rock-salt ScSb (Fm-3m), at 4.5 GPa / DFT-LDA / density of states within about 0.2 eV of the Fermi level: 0.183 states/eV per atom / mean Fermi velocity: 7.319 10⁵ m/s
fcc Ti, +1.6% biaxial strain parallel to (111), zero out-of-plane strain / r2SCAN meta-GGA / density of states within about 0.2 eV of the Fermi level: 1.615 states/eV per atom / mean Fermi velocity: 3.335 10⁵ m/s / Drude plasma energy (mean over directions): 5.410 eV / Drude plasma energy (in the basal plane): 5.423 eV / Drude plasma energy (along c): 5.382 eV / resistivity times mean free path, ρλ (mean over directions): 6.211 10⁻¹⁶ Ω m²; vs measured: unstrained Ti (P63/mmc): plasma energy 2.52 eV (Drude fit by eye to infrared optical constants)
Ru, P = 9 GPa / DFT (PBE) / density of states within about 0.2 eV of the Fermi level: 0.684 states/eV per atom / mean Fermi velocity: 7.731 10⁵ m/s
rhombohedral VNbCN (R3m, no. 160) / DFT (PBEsol) / density of states within about 0.2 eV of the Fermi level: 0.421 states/eV per atom / mean Fermi velocity: 4.688 10⁵ m/s / Drude plasma energy (mean over directions): 5.197 eV / Drude plasma energy (in the basal plane): 5.712 eV / Drude plasma energy (along c): 3.970 eV / resistivity times mean free path, ρλ (mean over directions): 9.274 10⁻¹⁶ Ω m²
tetragonal Pt2CuAl (I-4m2, no. 119) / r2SCAN meta-GGA / density of states within about 0.2 eV of the Fermi level: 0.345 states/eV per atom / shear modulus (Hill average): 41.93 GPa / Young's modulus (Hill average): 117.9 GPa / elastic constant C11: 241.2 GPa / elastic constant C12: 204.5 GPa / elastic constant C13: 177.4 GPa
4H-Ag (P63/mmc) / DFT (PBEsol) / density of states within about 0.2 eV of the Fermi level: 0.270 states/eV per atom / mean Fermi velocity: 13.64 10⁵ m/s / shear modulus (Hill average): 35.79 GPa / Young's modulus (Hill average): 97.71 GPa / elastic constant C11: 181.0 GPa / elastic constant C12: 107.8 GPa; vs measured: Ag (Fm-3m): shear modulus 30 GPa (polycrystal, annealed, commercial purity), Young's modulus 82.7 GPa (isotropic)
BiIn2 (Fm-3m) / MS2 / density of states within about 0.2 eV of the Fermi level: 0.651 states/eV per atom / mean Fermi velocity: 5.899 10⁵ m/s
rhombohedral ordered Hf0.5Ti0.5N (R3m, no. 160) / r2SCAN meta-GGA / density of states within about 0.2 eV of the Fermi level: 0.347 states/eV per atom / mean Fermi velocity: 5.109 10⁵ m/s / Drude plasma energy (mean over directions): 4.551 eV / Drude plasma energy (in the basal plane): 4.623 eV / Drude plasma energy (along c): 4.402 eV / resistivity times mean free path, ρλ (mean over directions): 13.21 10⁻¹⁶ Ω m²
LiGa2Sn (Fm-3m) / DFT-LDA (remark: doubtful) / density of states within about 0.2 eV of the Fermi level: 0.499 states/eV per atom / mean Fermi velocity: 8.376 10⁵ m/s
TaVMoC2 (R3m) / DFT (PBE) / density of states within about 0.2 eV of the Fermi level: 0.656 states/eV per atom
LaAl4 (I4/mmm) / DFT (PBEsol) / density of states within about 0.2 eV of the Fermi level: 0.500 states/eV per atom / Drude plasma energy (mean over directions): 5.135 eV / Drude plasma energy (in the basal plane): 4.922 eV / Drude plasma energy (along c): 5.537 eV / resistivity times mean free path, ρλ (mean over directions): 12.67 10⁻¹⁶ Ω m² / resistivity times mean free path, ρλ (in the basal plane): 14.30 10⁻¹⁶ Ω m²
cubic CoCuAl2 (Fm-3m, no. 225), in the RhCuAl2 lattice / DFT (PBEsol) / density of states within about 0.2 eV of the Fermi level: 0.556 states/eV per atom / mean Fermi velocity: 5.254 10⁵ m/s / largest spin moment on one atom: 0.000 μB / Drude plasma energy (mean over directions): 5.909 eV / resistivity times mean free path, ρλ (mean over directions): 8.264 10⁻¹⁶ Ω m²